Computed values

Calculations on SnGe$_2$Si$_{21}$ in #8 with PBE0@PBE yield a calculated energy band gap of 1.65 eV.
With PET-OMat-S+D3(BJ) (machine-learned potential), we obtain for SnSi$_2$Ge$_3$ in #44 (remark: without LO-TO splitting) a highest phonon wavenumber at q = 0 (without LO–TO splitting) of 398 1/cm.
With DFT-PBEsol, we obtain for TaVC$_2$ in #123 (remark: doubtful: it includes the strain energy of another functional's geometry) a ΔH$_f$ of -0.59 eV atom⁻¹.
With MEAM (force field), we obtain for PdCo$_2$ in #164 a volume per atom of 12.5 Å³/atom.
With PBE+D3(BJ), we obtain for the point defect Al$_\text{Ir}$ in IrTe$_2$ in #12 (+0.75% equibiaxial strain parallel to (11$\bar{2}$0), Al doping level 12.5%) a length of lattice vector a of 6.874 angstrom, a lattice parameter b of 3.957 angstrom, a unit-cell parameter c of 5.330 angstrom, an average bond length at the dopant site (6 nearest neighbors) of 2.780 angstrom and a change in cell volume per atom of 1.124 %.
Calculations on Zr$_3$WRu$_2$Si$_3$(0 1 0) in #38 (t$_{film}$ = 5.9 Å) with DFT-PBE yield a calculated energy band gap of 0.00 eV.
Calculations on α-Sr$_2$VO$_4$(0 0 1) (t$_{film}$ = 18.8 Å) with hybrid DFT (HSE06) yield a calculated energy band gap of 0.00 eV. As measured, Sr2VO4 (I4/mmm) has a band gap of 0.2 eV (film, optical conductivity).
Calculations on a two-dimensional crystal of ordered Mo$_{0.25}$W$_{0.75}$Te$_2$ with PET-OMat-S (machine-learned potential) (remark: doubtful: the cell and its end members may not have kept one structure) yield a mixing energy relative to isostructural MoTe$_2$ and WTe$_2$ sheets of -0.792 meV per atom.
With mBJ, we obtain for the neutral point defect Va$_\text{H}$ (site 2 of 2) in LiHS in #26 (24-atom supercell) a total magnetic moment per cell of 1 Bohr magnetons and a highest spin moment of any atom of 0.480 Bohr magnetons.
Calculations on a neutral As interstitial in zinc-blende GaAs in F-43m (32-atom cell, As-rich) with DFT (r2SCAN) (remark: doubtful: it includes the strain energy of another functional's geometry) yield a formation enthalpy of 3.84 eV.
Calculations on a neutral In vacancy in InTe in Fm-3m (32-atom cell, In-rich) with DFT-PBEsol yield a formation enthalpy of 0.51 eV.
With PBE+D3(BJ), we obtain for LiO$_4$I in #88 a static dielectric constant ε$_0$ of 12.1.
Calculations on half-Heusler NiMnSb(1 1 0) (t$_{film}$ = 8.3 Å) with DFT-PBEsol yield a calculated energy band gap of 0.00 eV. Experiment gives bulk NiMnSb (C1_b half-Heusler, F-43m) a band gap of 0 eV (metallic, no gap).
With DFT-PBE, we obtain for a neutral Zn-on-Cd antisite in MgCdZnTe3 in P3m1 (24-atom cell, from the pure elements) a formation enthalpy of 0.00 eV.
With DFT-PBE, we obtain for BaSrHfZrO$_6$ in #15 an electron effective mass m* of 0.59 m0.
With DFT-PBE, we obtain for fcc Li(1 1 0) (t$_{film}$ = 10.7 Å) a calculated energy band gap of 0.00 eV. As measured, bulk Li (phase not stated) has a band gap of 0 eV (a metal, no gap).
With optB88-vdW, we obtain for Ti$_2$MoWS$_8$ in #6 (remark: doubtful: it includes the strain energy of another functional's geometry) a ΔH$_f$ of -1.22 eV atom⁻¹.
With DFT-PBE, we obtain for defect chalcopyrite ZnIn$_2$Te$_4$ ((001) biaxial strain, ε$_∥$ = -1.6%) a length of lattice vector a of 6.149 angstrom and a unit-cell parameter c of 12.81 angstrom. Measurements on unstrained ZnIn2Te4 (defect chalcopyrite, I-4) find a = 6.122, c = 12.24 Å (298 K).
Calculations on PtPd$_3$Si$_3$Ge in #9 with DFT-PBE (remark: doubtful: it includes the strain energy of another functional's geometry) yield a formation energy referenced to the Cmc21 phases of PtPd$_3$Si$_4$ and PtPd$_3$Ge$_4$ of 14.29 meV per atom.
With PBE+D3, we obtain for the point defect Sb$_\text{S}$ in ordered GaSe$_{0.5}$S$_{0.5}$ in #160 (1 of 7 replaced) a calculated width of the largest electronic gap close to E$_F$ of 0.483 eV and a calculated E$_{LUMO}$ − E$_{HOMO}$ of 0.000 eV.
Calculations on ordered InP$_{0.75}$As$_{0.25}$ in #8 with DFT-PBEsol yield a ΔH$_f$ of -0.21 eV atom⁻¹.
With mBJ, we obtain for Mg8Te3SSe4 in R-3m a calculated energy band gap of 1.42 eV.
With DFT (r2SCAN), we obtain for LaYP$_2$O$_8$ in #119 a calculated width of the largest electronic gap close to E$_F$ of 6.132 eV and a calculated E$_{LUMO}$ − E$_{HOMO}$ of 6.132 eV.
Calculations on Na$_4$TeSeO$_6$ in #143 with DFT-PBEsol (remark: doubtful) yield a directionally averaged hole effective mass (harmonic mean) of 4.771 m0.
With DFT-PBE, we obtain for the (11-20) surface of InGaAl2N4 in P3m1 (6.5 Å film) an E$_{vac}$ − E$_{CBM}$ of 4.15 eV.
With DFT (r2SCAN), we obtain for the neutral point defect Ti$_\text{Ta}$ in TiTa$_2$N$_3$ in #139 (30-atom supercell) a near-Fermi-level density of states (DOS, window half-width ≈ 0.4 eV) of 0.403 states/eV per atom.
Calculations on the neutral point defect Va$_\text{Ge}$ in HfZrGeTiO$_8$ in #82 (60-atom cell, μ$_i$ = μ$_i$(pure element)) with DFT-PBEsol yield a formation enthalpy of 11.52 eV.
Calculations on Bi substituting for Mn in MnS in I-4m2 (1 in 16) with PET-OMat-S (machine-learned potential) (remark: doubtful) yield a ΔE$_{sub}$ of 1.23 eV.
Calculations on the (10-10) surface of TiSiC2 in P63mc (8.4 Å film) with DFT-PBE yield a calculated energy band gap of 0.65 eV.
Calculations on TiCrFe$_2$S$_4$ in #10 with DFT-PBE (remark: doubtful: the average over energy may be far from the value at the Fermi level itself, and can even change the other way) yield a spin polarisation near the Fermi level of -63.36 %.
With PBE+D3(BJ), we obtain for ordered Cd$_{0.5}$Zn$_{0.5}$O(11$\bar{2}$0) in #160 (t$_{film}$ = 5.0 Å) a surface formation energy of 1.14 J/m2.
Calculations on TiSi(0 1 0) in #65 (t$_{film}$ = 10.3 Å) with DFT-PBEsol yield a near-Fermi-level density of states (DOS, window half-width ≈ 0.2 eV) of 0.714 states/eV per atom.